{"compound": "In2Zn2Se5", "space_group": "C2", "method": "r2SCAN+rVV10", "calculated lowest direct bandgap [eV]": 1.39}
{"compound": "HfLi2TeO6", "space_group": "R3", "method": "QSGW with the vertex", "fundamental gap from vertex-corrected quasiparticle self-consistent GW [eV]": 6.64, "minimum direct band gap from QSGW with vertex corrections [eV]": 7.03, "lab value": "band gap = 3.98 eV (powder)"}
{"compound": "NbSc2LaS6", "space_group": "P2_1/c", "method": "r2SCAN+rVV10", "formation energy ΔEcp relative to the most competing phases [meV/atom]": 75, "atomisation energy per atom [eV per atom]": 5.83}
{"compound": "Ti4NiBe3", "space_group": "Im-3m", "method": "r²SCAN", "modulus of rigidity (G) [GPa]": 75.1, "Young's modulus E [GPa]": 191}
{"compound": "monazite-type CaSeO4", "method": "r²SCAN", "bulk modulus K [GPa]": 70}
{"compound": "Sn2W3", "space_group": "P-3m1", "system": "without spin polarization", "method": "r²SCAN", "V/N [Å^3/atom]": 22.9}
{"compound": "CoGd(103)", "space_group": "I4_1/amd", "method": "r²SCAN", "surface energy per unit area [J/m^2]": 1.42}
{"compound": "Cu2GeSb2S6", "space_group": "P-42c", "method": "HSE", "calculated lowest direct bandgap [eV]": 1.86, "calculated band gap with SOC [eV]": 1.76}